Calculations on LuGaB2O6 (R-3) with TM yield a CBM effective mass of 0.54 mₑ.

Calculations on As2 H2 O6 Zr1 (P-3) with r2SCAN+D3(BJ) yield a CBM effective mass of 1.26 mₑ.

With AM05+SOC, we obtain for yttrium palladium borocarbide (I4/mmm) an average DOS within approximately ±0.2 eV of the Fermi level of 0.462 states/eV per atom.

With DFT-HSE06, we obtain for C2 K2 Mg1 O6 (R-3m) a volume of 12.3 Å^3/atom.

With DFT-PBEsol, we obtain for body-centered cubic elemental sodium ((111) plane strained biaxially by -2.25%, remaining dimensions unchanged) a ρ_0λ within the basal plane of 13.53 10⁻¹⁶ Ω m², a c-axis resistivity–mean free path product of 13.54 10⁻¹⁶ Ω m², a strain energy E_s of 2.075 meV per atom and a half-trace of the in-plane stress tensor (compression negative) of -0.453 GPa.

Calculations on nickel(II) perrhenate (P-3m1) ((0001)-plane biaxial strain: +2%) with r2SCAN+rVV10 (remark: without LO-TO splitting) yield an ω_max(Γ) of 1032 cm-1.

With DFT-PBEsol, we obtain for Ca2 In1 Sn1 (P4/mmm) a c33 of 71.51 GPa, a c44 of 35.42 GPa, a Poisson's ratio ν_H in the Hill approximation of 0.228, a polycrystalline longitudinal sound velocity of 3.918 km s⁻¹, a S-wave velocity of the polycrystalline material of 2.325 km s⁻¹ and an elastic Debye temperature θ_D of 255.9 K.

With DFT-HSE06, we obtain for C1 Ge1 Mo2 (R3m) an average DOS within approximately ±0.2 eV of the Fermi level of 0.454 states/eV per atom and an average Fermi velocity of 5.522 10⁵ m/s.

With PBE0, we obtain for Al1 La2 Lu1 O6 (P21/c) a theoretical E_g of 6.86 eV.

Calculations on Hg1 Li2 S3 Se1 Si1 (Cm) with DFT-r2SCAN yield a total (electronic + ionic) dielectric constant of 10.6.

Calculations on Cd1 Hg1 Se1 Te3 Zn2 (Cm) with DFT-r2SCAN (remark: without LO-TO splitting) yield an ω_max(Γ) of 182 cm-1.

Calculations on Ag1 Al1 Sc1 Y1 (F-43m) with SevenNet-0 (machine-learned potential) yield a bulk modulus of 65 GPa.

With DD-r2SCANH+SOC, we obtain for indium(II) telluride (C2/m) a theoretical E_g of 1.47 eV. Experimentally, InTe (I4/mcm) has a band gap of 0.22 eV (polycrystal, optical absorption).

Calculations on Ni1 Ru2 W1 (I4/mmm) with HISS (remark: doubtful: it relaxed to a cell whose proportions differ from the given one's by over 8%) yield a lowest zone-center optical phonon frequency (negative if imaginary) of 163.2 cm-1.

Calculations on Hg3 Mg1 S2 Te2 (Pm) with MN15 yield a theoretical E_g of 1.47 eV.

With PET-OMat-S (machine-learned potential), we obtain for Co1 N2 Ti4 Zn1 (Amm2) ((010)-plane biaxial strain: +2.4%) a lowest zone-center optical phonon frequency (negative if imaginary) of -30.32 cm-1.

With r2SCAN+D3(BJ)-ATM, we obtain for Cu3Sn4 (C2/m) (+3.38% shear strain between [100] and [010]) an average DOS within approximately ±0.2 eV of the Fermi level of 0.339 states/eV per atom, a strain energy E_s of 2.422 meV per atom and a shear stress σ_s of 1.129 GPa.

With DFT-PBEsol, we obtain for Be1 Cd2 Te3 (Cmc21) a theoretical E_g of 1.42 eV.

Calculations on Ge1 In2 Sn1 Sr3 (Imm2) with DFT-r2SCAN yield a lowest zone-center optical phonon frequency (negative if imaginary) of 34.49 cm-1.

With DFT-PBEsol, we obtain for ordered In0.5Ga0.5P (P3m1) (-1.5% uniaxial strain parallel to [1-100]) a theoretical E_g^dir of 0.579 eV. Experimentally, unstrained In0.5Ga0.5P (alloy, F-43m) has a band gap of 1.92 eV (298 K, totally disordered alloy, near 1:1 Ga:In).

Calculations on Ag1 B2 Ti2 (Cmmm) with DFT-r2SCAN yield a theoretical E_g of 0.00 eV.

Calculations on Ca1 Ni1 Zn4 (P-6m2) with SevenNet-0 (machine-learned potential) (remark: without LO-TO splitting) yield an ω_max(Γ) of 232 cm-1.

Calculations on BaMgZn (P4/nmm) (on the lattice of BaMgAu) with DFT-PBEsol (remark: doubtful) yield a ρ_ph(300 K) along c of 130.9 micro-ohm cm.

With MACE-MPA-0 (machine-learned potential), we obtain for Ga1 N3 Zr4 (Pm-3m) a heat of formation of -1.01 eV/atom.